| crystal | space group | system | theory | remark | result | observed |
|---|---|---|---|---|---|---|
| Ra3Fe2O7 | Ccce, orthorhombic | - | r²SCAN+U fit to orders, mean field | - | mean-field Curie temperature by the fit to orders 341 K | - |
| Cs2HgCl4 | Ama2, orthorhombic | - | r²SCAN+rVV10 | - | formation energy -1.70 eV/atom | - |
| Sr3Fe2O5(OH)2·2H2O | C2, monoclinic | - | r²SCAN+rVV10 | - | theoretical least direct gap 1.78 eV | - |
| cubic CsPbBr3 | Pm-3m, cubic | - | HSEsol | - | theoretical least direct gap 2.02 eV; theoretical band gap with spin-orbit coupling 0.72 eV; density 4.74 g/cm³; energy above competing phases 21 meV/atom | CsPbBr3 (orthorhombic, Pnma): density 4.87 g/cm³ (300 K) |
| LiPd2H2 | I4/mmm, tetragonal | - | r²SCAN | - | volume 9.7 Å³/atom | - |
| SrIF | R-3m | - | rev-vdW-DF2 | - | density 4.42 g/cm³; energy above competing phases 132 meV/atom | - |
| Re3As7 | Im-3m, cubic | - | r²SCAN | - | volume 17.0 Å³/atom | volume 16.54 Å³/atom (diffraction) |
| NaAgI2 | I-42d, tetragonal | - | r²SCAN+rVV10 | - | density 4.65 g/cm³; cohesive energy 2.60 eV/atom | - |
| IrTe2I | P21/c, monoclinic | - | r²SCAN+rVV10 | - | magnetic moment 0.00 μB/atom | - |
| LaNi2Sn2 | I4/mmm | no spin | r²SCAN | - | formation energy -0.54 eV/atom | - |
| LiAlSiI3Br5 | P213, cubic | - | r²SCAN | - | volume 37.3 Å³/atom | - |
| ThHfTi2O8 | I-4 | - | DD-r²SCANH with spin-orbit coupling | - | excess of the least direct gap over the band gap by DD-r2SCANH 0.21 eV | - |
| Td-WTe2 | - | - | r²SCAN+rVV10 | - | density 9.23 g/cm³; cohesive energy 4.58 eV/atom; states at Fermi level 0.133 per eV per atom | density 9.43 g/cm³ (orthorhombic, 298 K) |
| Cu3Ni2SbO6 | C2/m, monoclinic | double counting: following, kelvin: 600 | PBEsol+DMFT at 600 K, paramagnetic | - | paramagnet's gap by DMFT 1.3 eV; paramagnet's largest lasting local moment along one axis by DMFT 1.9 μB; largest instantaneous local moment along one axis by DMFT 1.92 μB | - |
| MnHPO3 | R-3, rhombohedral | - | PBE+U | - | volume 13.3 Å³/atom | MnHPO3 (P21/c): volume 11.80 Å³/atom (diffraction) |
| IrTeCl | P63mc | - | HSE | - | theoretical least direct gap 2.61 eV | - |
| Ce3V2N6 | I4/mmm, tetragonal | - | r²SCAN | - | formation energy -1.58 eV/atom | - |
| SiS2 | R3 | - | HSE06+D3 | - | formation energy -0.70 eV/atom | SiS2 (Ibam): formation enthalpy -250.6 kJ/mol (298 K) |
| ordered Rb0.5K1.5S | Pn-3m, cubic | - | HSE | - | theoretical band gap 3.10 eV | - |
| OsIrB2 | Imm2 | - | r²SCAN | - | magnetic moment 0.00 μB/atom | - |
| FeOF | Pmn21, orthorhombic | - | r²SCAN+rVV10 | - | largest atomic moment 3.68 μB; magnetisation 0.00 T; lead of parallel spins over the best other order -351 meV per magnetic atom | FeOF (P42/mnm): ordered moment 4.8 μB (for Fe, 4.2 K) |
| ordered Cs0.5Na0.5BaI2 | P21/c, monoclinic | - | r²SCAN+rVV10 | - | mass that the first step gives off as I 40.6 % | - |
| CrSbSe3 | Pnma | - | r²SCAN+rVV10 | - | largest atomic moment 2.91 μB; magnetisation 0.30 T; lead of parallel spins over the best other order 1.7 meV per magnetic atom | net moment 0.6 μB/atom (at 1.8 K, by magnetometry, on a polycrystal) |
| Y2Zn3Bi4 | P63/mmc, hexagonal | - | r²SCAN | - | volume 29.1 Å³/atom | - |
| TbMnWO6 | P1, triclinic | - | r²SCAN+U | 4f levels left out | theoretical least direct gap 1.46 eV | - |
| HoScO2Cl2 | Pmmn, orthorhombic | - | r²SCAN+rVV10 | 4f moments left out | magnetic moment 0.00 μB/atom | - |
| WIrB4 | P-6m2 | - | r²SCAN | - | shear modulus 192.1 GPa; Young's modulus 479 GPa | - |
| K2NaGaAs2 | Ibam, orthorhombic | - | r²SCAN | - | electronic permittivity by r2SCAN 6.55 | - |
| WMnB | Pnma, orthorhombic | - | GGA-PBE | - | formation energy -0.38 eV/atom | - |
| NaAl3P2Se2 | P-4m2, tetragonal | - | an optimally tuned hybrid (PBE-based, with a spin-orbit correction) | - | theoretical excess of the least direct gap over the band gap, by the optimally tuned hybrid 0.00 eV | - |
| LiCrH2 | C2/m, monoclinic | - | r²SCAN | - | largest atomic moment 2.73 μB; magnetisation 0.00 T; size of the spin polarisation at Fermi level 0.0 %; lead of parallel spins over the best other order -403 meV per magnetic atom | - |
| Mg2AlCSb | P4/mmm | - | r²SCAN | - | formation energy -0.12 eV/atom | - |